When BiNaSe₂ in P4/mmm, No. 123 is calculated with PET-OMat-S (machine-learned potential), the volume per atom is 26.4 Å³/atom.

We ran MACE-MPA-0 (machine-learned potential) on defect pyrochlore silver tantalate ((110) plane strained biaxially by +1.2%) and found that its volume per atom is 14.9 Å³/atom. Experimentally, unstrained AgTaO3 (R3c) has a volume of 12.10 Å³/atom (diffraction).

When AsIn₆Sb₅ in P3m1, No. 156 ((0001) plane strained biaxially by +3%) is calculated with PET-OMat-S (machine-learned potential), the volume per atom is 36.9 Å³/atom.

When Ru₃Ti₂W in Cmmm, No. 65 is calculated with PET-MAD-S 1.6 (machine-learned potential), the volume per atom is 14.8 Å³/atom.

When Cu₂HfMgSe₄ in P3̄m1, No. 164 is calculated with PBE, the volume per atom is 24.8 Å³/atom.

When CrMnSTe in P3m1 is calculated with PBEsol, the volume per atom is 17.1 Å³/atom.

We ran LDA on GeS₄SbY in I4̄m2, No. 119 (external pressure of 2 GPa) and found that its volume per atom is 21.4 Å³/atom.

We ran PBE on BiFe₂O₆Sc in R3, No. 146 and found that its volume per atom is 11.9 Å³/atom.

When Ge₂N₂O in Cmc2₁, No. 36 is calculated with PBEsol, the volume per atom is 13.9 Å³/atom. Measurements on it find a volume of 13.68 Å³/atom (diffraction).

We ran PET-OMat-S (machine-learned potential) on Cu₃Sn in P6₃/mmc, No. 194 (external pressure of 3 GPa) and found that its volume per atom is 14.1 Å³/atom. In the lab, Cu3Sn (Cmcm) at ambient pressure shows a volume of 14.27 Å³/atom (293 K, diffraction).

We ran LDA on La2Ag4CdGa in R-3m and found that its volume per atom is 21.1 Å³/atom.

We ran Tersoff (force field) on B3 zinc oxide ((110) plane strained biaxially by -4.5%) and found that its volume per atom is 11.5 Å³/atom. Experiment gives unstrained ZnO (P63mc) a volume of 11.80 Å³/atom (diffraction).

When δ′-niobium nitride in P6₃/mmc, No. 194 is calculated with r2SCAN+SOC, the volume per atom is 10.7 Å³/atom. As measured, it has a volume of 10.55 Å³/atom (diffraction).

We ran SevenNet-l3i5+D3(BJ) (machine-learned potential) on ordered Cd₀.₅Zn₀.₅O in R3m, No. 160 ((112̄0) plane strained biaxially by +0.5%) and found that its volume per atom is 14.4 Å³/atom.

We ran MACE-MPA-0 (machine-learned potential) on CsO₂V in P4/mmm, No. 123 (remark: not the ground state) and found that its volume per atom is 18.8 Å³/atom.

We ran PET-MAD-S 1.6 (machine-learned potential) on ordered Si₀.₅Ge₀.₅ in P3m1, No. 156 (external pressure of 1 GPa) and found that its volume per atom is 21.2 Å³/atom.

We ran PET-OMat-S (machine-learned potential) on CuTi in R3̄m, No. 166 and found that its volume per atom is 14.4 Å³/atom. Experiment gives CuTi (P4/mmm) a volume of 14.08 Å³/atom (diffraction).

We ran PBEsol on AlBiO₆Sr₂ in P4/mmm, No. 123 and found that its volume per atom is 12.9 Å³/atom.

We ran SevenNet-0 (machine-learned potential) on Al₄CuInS₈ in R3m, No. 160 ((112̄0) plane strained biaxially by -1%) and found that its volume per atom is 18.6 Å³/atom.

When Ge₃N₈Zr₃ in R3, No. 146 is calculated with PET-OMat-S (machine-learned potential), the volume per atom is 13.8 Å³/atom.

When SiTe₆Ti₂ in C2/m, No. 12 is calculated with PBE+D3(BJ), the volume per atom is 25.6 Å³/atom.

We ran PBE on BeBrCdN in P3m1, No. 156 (external pressure of 5 GPa) and found that its volume per atom is 17.7 Å³/atom.

We ran PET-MAD-S 1.6 (machine-learned potential) on ZrTi3N4 in Cmmm (-0.8% biaxial strain in the (001) plane) and found that its volume per atom is 10.1 Å³/atom.

We ran SevenNet-0 (machine-learned potential) on ordered Ta₀.₅Nb₀.₅P in Pc, No. 7 ((001) plane strained biaxially by -0.75%) and found that its volume per atom is 15.9 Å³/atom.